At the DFT (PBE) level, the (100) surface of LiNiO2 (C2/m) (9.6 Å film) shows a maximum spin magnetic moment on a single atom of 0.724 μB.
At the PET-OMat-S (machine-learned potential) level, the (11-20) face of AlGa2In2P5 (R3m, rhombohedral) (t_film = 6.0 Å) shows a surface energy per unit area of 0.69 J/m².
At the DFT (PBEsol) level, a F dopant on an O site (next to 3 Ru) in Ru3WO8 (R-3, rhombohedral) (doped with 6.25% fluorine) shows an a-axis lattice constant of 6.873 angstrom, a lattice constant c of 8.504 angstrom, a doped-site bond distance d_avg, averaged over the 3 nearest neighbours of 2.083 angstrom and a relative variation of the volume per atom of 0.877 %.
At the PET-OMat-S (machine-learned potential) level, ScAuGe (F-43m) shows a volume per atom of 20.7 Å³/atom. When ScAuGe (P63mc) is measured, the volume is 18.34 Å³/atom (diffraction).
At the DFT (PBEsol) level, an atomically thin sheet of Sn2VS2Se4 (C2/m, monoclinic) (layer number N = 1) shows an electron work function of 5.73 eV.
At the r2SCAN meta-GGA level, the (100) face of Ta2Si (I4/mcm, tetragonal) (t_film = 9.2 Å) (remark: doubtful: it includes the strain energy of another functional's geometry) shows a surface energy per unit area of 3.36 J/m².
According to SevenNet-l3i5 (machine-learned potential), Te (Pm-3m, cubic) has a bulk modulus B of 46 GPa. In the lab, Te (trigonal chain structure, P3121) shows a bulk modulus of 19.4 GPa (high-pressure x-ray diffraction).
According to DFT-LDA, a Bi dopant on a Ge site (site 6 of 6) in Ge3C (P3m1, trigonal) (1 of 24 replaced) has an electronic DOS in a window of about ±0.4 eV centered on the Fermi energy of 0.241 states/eV per atom.
According to DFT (PBEsol), In substituting for Sn in SnSi3C2Ge2 (P3m1) (1 in 4) has a substitution energy of -0.15 eV.
According to WC, FeNiB (Fmmm) has a magnetization M of 0.54 μB per atom.
At the PBE+D3(BJ) level, a neutral Mo vacancy in WMoO4 (P-6m2) (24-atom cell) (remark: doubtful) shows a cell spin magnetic moment of 0.123 μB and a maximum spin magnetic moment on a single atom of 0.017 μB.
At the DFT (PBE) level, V2NbSi6 (C222, orthorhombic) shows a formation energy per atom of -0.48 eV atom⁻¹.
According to r²SCAN+D3(BJ), a sheet of In2TeSe (R3m) (2 layers) (remark: doubtful) has a VBM depth below vacuum of 5.31 eV.
At the DFT (PBEsol) level, Ti2TaHfSi4 (Pmmm) shows an a-axis lattice constant of 3.629 angstrom, a lattice parameter b of 4.435 angstrom, a lattice constant c of 7.569 angstrom, a calculated density of 7.736 g/cm³, an average nearest-neighbor distance of 2.608 angstrom and an average distance between Hf and its 12 nearest neighbours of 2.818 angstrom.
According to BLYP, a neutral vacancy on the Ag sublattice (next to 10 Ag and 2 Li) in Ag2Li (P2/m, monoclinic) (simulation box of 24 atoms) has an electronic DOS in a window of about ±0.4 eV centered on the Fermi energy of 0.271 states/eV per atom.
At the MACE-MPA-0 (machine-learned potential) level, CdPbSTe (R3m) shows a volume per atom of 27.9 Å³/atom.
According to revTPSS, an atomically thin sheet of SnSSe (P3m1, trigonal) (layer number N = 1) (remark: doubtful) has a VBM depth below vacuum of 6.09 eV.
According to DFT (PBE), AlScYN3 (C2/m, monoclinic) has a computed largest energy gap near the Fermi level of 0.416 eV and a computed energy of the lowest unoccupied state relative to the highest occupied state of 0.416 eV.
At the r2SCAN meta-GGA level, rutile-type RhO2 shows an a-axis lattice constant of 4.489 angstrom and a lattice constant c of 3.092 angstrom. Measurements on it find a = 4.486, c = 3.088 Å (rutile).
At the DFT (PBE) level, a (001)-oriented film of Mo (~8 Å thick) shows an a-axis lattice constant of 3.158 angstrom, an average nearest-neighbor distance of 2.659 angstrom and a thickness between the outermost atoms of 6.021 angstrom.
At the DFT-LDA level, NiPtIr2Si4 (Pm, monoclinic) shows an electronic DOS in a window of about ±0.4 eV centered on the Fermi energy of 0.237 states/eV per atom.
According to DFT (PBEsol), an atomically thin sheet of CuC2N2S2 (P-1, triclinic) (2 monolayers) (remark: not the ground state; doubtful: the run may have ended in a false, metastable or unconverged electronic or spin state) has a magnetization M of 0.01 μB per atom.
According to PBE+D3(BJ), an atomically thin sheet of ScCl3 (R-3, rhombohedral) (4 monolayers) has an energy of cleavage of 0.19 J/m².
According to DFT (PBEsol), Zn3Cd2MgO6 (R3, rhombohedral) has a longitudinal acoustic velocity (polycrystalline average) of 5.283 km s⁻¹, a v_t (polycrystal) of 2.305 km s⁻¹ and a Debye characteristic temperature from elastic data of 328.7 K.